HSE06 predicts that Pd10 Ta1 Zr1 in C2/m has a cell volume per atom of 15.4 Å^3/atom.
RPA@r2SCAN predicts that Bi1 Mg2 N1 in R-3m has a heat of formation of -0.64 eV/atom.
optB88-vdW predicts that Ag (-1.5% biaxial strain parallel to (111)) has a cell volume per atom of 17.5 Å^3/atom. Measurements on unstrained Ag (Fm-3m) find a volume of 16.87 Å³/atom (diffraction).
SCAN predicts that Co1 Ni1 S2 in R-3m has an average DOS within approximately ±0.2 eV of the Fermi level of 0.572 states/eV per atom, an average vF of 2.291 10⁵ m/s, a spin polarisation in the vicinity of the Fermi level of -67.52 % and a largest local magnetic moment (spin contribution) of 0.816 μ_B.
PBEsol predicts that La1 O6 Sc3 in R3 has a lowest optical-branch frequency at the BZ center (negative for an imaginary mode) of 115.6 1/cm, an average ε∞ of 4.915, a direction-averaged n(0) of 2.217 and a linear birefringence (e-ray index minus o-ray index) of -0.081.
r2SCAN gives N4 Ti1 W3 in Pm an average distance from the Ti site to its 4 nearest neighbors of 2.028 Å.
PBEsol predicts that Ti6In2P in P-62m has a bulk modulus B of 119 GPa.
PBEsol predicts that PdRuF6 in R-3 (+1% biaxial strain in the (0001) plane) has a cell volume per atom of 13.0 Å^3/atom.
LDA gives LiZrNO in P-6m2 a hole eff. mass (directional harmonic avg.) of 1.197 m₀, a polycrystalline shear modulus in the Voigt-Reuss-Hill approximation of 66.34 GPa, a VRH Young's modulus of 176.9 GPa, an elastic stiffness constant C11 of 234.2 GPa and an elastic stiffness constant C12 of 187.0 GPa.
HISS+SOC gives VPd in P4/mmm an elastic stiffness constant C13 of 121.9 GPa, an elastic stiffness constant C33 of 363.4 GPa, an elastic stiffness constant C44 of 95.95 GPa, a polycrystalline Poisson's ratio ν (Hill average) of 0.318, a vL (polycrystal) of 5.664 km/s and an aggregate shear-wave velocity VS of 2.927 km/s.
MS1 predicts that Ge1 Li1 Rh1 Zr1 in F-43m has a hole eff. mass (directional harmonic avg.) of 0.864 m₀.
PBEsol gives ordered AgGa0.5Al0.5Se2 in I-4 an elastic stiffness constant C13 of 53.03 GPa, an elastic stiffness constant C33 of 71.82 GPa, an elastic stiffness constant C44 of 22.73 GPa, a polycrystalline Poisson's ratio ν (Hill average) of 0.364, a vL (polycrystal) of 3.981 km/s and an aggregate shear-wave velocity VS of 1.839 km/s.
r2SCAN predicts that delafossite CuAlO2 in R-3m (+1.5% biaxial strain in the (10-10) plane) has a lowest optical-branch frequency at the BZ center (negative for an imaginary mode) of 156.9 1/cm, a direction-averaged lattice contribution to the thermal conductivity at 300 K of 54.99 W/(m K), a lattice thermal conductivity perpendicular to the c axis at 300 K of 48.88 W/(m K), a c-axis lattice thermal conductivity at 300 K of 67.19 W/(m K) and a κl,avg (300 K, no isotope scattering) of 55.71 W/(m K). As measured, unstrained CuAlO2 (delafossite, R-3m) has a thermal conductivity of 3.5 W/(m K) (298 K) and a thermal conductivity of 3.5 W/(m K) (298 K, bulk material).
HISS predicts that Sc2SeTe in R-3m has an average DOS within approximately ±0.2 eV of the Fermi level of 0.406 states/eV per atom and an average vF of 4.060 10⁵ m/s.
r2SCAN+SOC predicts that Nb1 Pd1 Si1 in I4mm has a heat of formation of -0.41 eV/atom.
r2SCAN predicts that MnPt5 in Cmmm has an average DOS within approximately ±0.2 eV of the Fermi level of 0.775 states/eV per atom, a spin polarisation in the vicinity of the Fermi level of 21.03 % and a largest local magnetic moment (spin contribution) of 4.165 μ_B.
PET-MAD-S 1.6 (machine-learned potential) gives Cu2 S2 Se2 Sn1 Zn1 in Fmm2 a heat of formation of -0.53 eV/atom.
PBEsol gives Ga1 Hg1 S2 in I4/mcm (lattice parameters set to InGaS2 values) an average DOS within approximately ±0.2 eV of the Fermi level of 0.302 states/eV per atom.
PBEsol gives Bi1 Mg4 in P-3m1 a heat of formation of -0.01 eV/atom.
HSE06 predicts that MnFe2Ga in Fm-3m (on the lattice of MnFe2Si) has a magnetic moment per atom of 2.38 μ_B/atom.
r2SCAN predicts that S3 Se2 Te1 Zn6 in P1 has an electron effective mass of 0.16 m₀.
HSE06 predicts that Ag2 Be1 Se4 Ti1 in I-4 has a calculated electronic band gap of 1.99 eV.
r2SCAN predicts that Rh2 Zn1 in Fd-3m (lattice parameters set to MgRh2 values) has a mean NN distance of 2.706 Å and an average distance from the Zn site to its 16 nearest neighbors of 3.034 Å.
HSE06 predicts that PbSi2Ge3 in P3m1 has a bulk modulus B of 65 GPa.
PBEsol predicts that O6 Te1 Ti1 Zn1 in P312 has a bulk modulus B of 137 GPa.
PBEsol gives ordered Sn0.5Si3Ge2.5C in R3m a Debye temperature from elastic constants of 455.1 K.
PBEsol gives Ca1 Mg1 O5 Zn3 in Imm2 a hole eff. mass (directional harmonic avg.) of 2.021 m₀.
r2SCAN predicts that BaZn3O4 in Cmmm has an electron effective mass of 0.35 m₀.
PBEsol predicts that Sr4ZnS5 in I4/mmm has a calculated electronic band gap of 1.59 eV.
TM predicts that ordered In0.6Ga0.2Al0.2P in Cm has a cell volume per atom of 23.1 Å^3/atom.
N12 predicts that Au1 Lu3 O6 in P-1 (remark: without LO-TO splitting) has a highest phonon wavenumber at q = 0 (without LO–TO splitting) of 641 1/cm.
PET-MAD-S 1.6 (machine-learned potential) predicts that ordered Sc0.25In0.25Al0.5N in P2/m has a polycrystalline shear modulus in the Voigt-Reuss-Hill approximation of 155.5 GPa, a VRH Young's modulus of 379.7 GPa, a polycrystalline Poisson's ratio ν (Hill average) of 0.221, a vL (polycrystal) of 8.820 km/s, an aggregate shear-wave velocity VS of 5.280 km/s and a Debye temperature from elastic constants of 806.3 K.